DFT results

AgAuCuSn (space group P3m1, No. 156), -3% (0001) biaxial strain by DFT-r2SCAN (remark: doubtful) -> ΔE vs. the undeformed cell 12.87 meV/atom
BaFe2SnO6 (space group R3) by rigid-ion Morse (force field) -> shear modulus (VRH average) 67.98 GPa, E_VRH 176.8 GPa, c11 279.1 GPa, c12 116.7 GPa, c13 80.88 GPa, c33 227.9 GPa
zinc germanium dinitride (ZnGeN₂) (space group P6̄m2, No. 187) by DFT (LDA) -> density of electronic states g(E) within roughly 0.2 eV on either side of the Fermi level 0.384 states/eV per atom
In2Ga3Sc3N8 (space group Pm) by PET-OMAD-S (machine-learned potential) -> bulk modulus 145 GPa
SbNbN2Cl2 (space group R3m) by PBE+D3(BJ) -> length of lattice vector a 3.565 Å, unit-cell parameter c 28.41 Å, crystallographic density Dx 4.997 g cm⁻³, mean nearest-neighbour (NN) spacing 2.312 Å, shortest bond length from Nb to its first coordination sphere 2.018 Å, longest Nb bond length in the first coordination shell 2.082 Å
RuRh (space group P6̄m2, No. 187) by DFT-PBEsol -> crystallographic density Dx 12.64 g cm⁻³, mean nearest-neighbour (NN) spacing 2.644 Å, length of lattice vector a 2.688 Å, unit-cell parameter c 4.282 Å, minimum pair distance r_min around Rh sites 2.644 Å
YPt₂CdP (space group P4/nmm, No. 129) by DFT (LDA) -> density of electronic states g(E) within roughly 0.2 eV on either side of the Fermi level 0.438 states/eV per atom
Si₂GeO₆ (space group C222, No. 21), -2% (100) biaxial strain by HSE06@PBE -> theoretical bandgap energy 6.65 eV
ordered Zr₀.₅Hf₀.₅O₂ (space group P4̄m2, No. 115) by MACE-MPA-0 (machine-learned potential) -> E_form -3.59 eV atom⁻¹
Fe₂PtPd₃Ni₂ (space group Pmm2, No. 25), +1.6% (001) biaxial strain by DFT-PBEsol -> longest Pd bond length in the first coordination shell 2.738 Å, out-of-plane strain ε⊥ for the (001) orientation -1.909 %
Hf3TiO8 (space group I-42m) by DFT-r2SCAN -> theoretical minimum direct band gap 4.026 eV
BaCdBiF (space group P4/nmm, No. 129), -1% uniaxial deformation along [001] by DFT-r2SCAN -> ΔE vs. the undeformed cell 0.246 meV/atom, longitudinal stress in uniaxial tension (+) or compression (−) -0.288 GPa
CsCu₂Cl₃ (space group Cmcm, No. 63), +4.5% (001) biaxial strain by PBE0 -> theoretical minimum direct band gap 4.400 eV; vs experimental value: CsCu2Cl3 (Cmcm): optical gap = 4.33 eV (film, 90 K, optical absorption)
10H-carborundum (space group P3m1, No. 156), -1% uniaxial deformation along [0001] by HSE06@PBE -> theoretical minimum direct band gap 4.184 eV; vs experimental value: unstrained SiC (3C, F-43m): smallest direct gap = 6.0 eV (298 K)
PdFe (space group R3̄m, No. 166) by DFT-r2SCAN -> magnetic moment per atom 1.64 Bohr magnetons per atom; vs experimental value: PdFe (alloy, Fm-3m): saturation moment per atom = 1.685 μB (magnetic induction)
L12 TaIr3 (space group Pm-3m) by SevenNet-l3i5 (machine-learned potential) -> atomic volume 15.2 Å^3/atom; vs experimental value: volume = 14.70 Å³/atom (diffraction)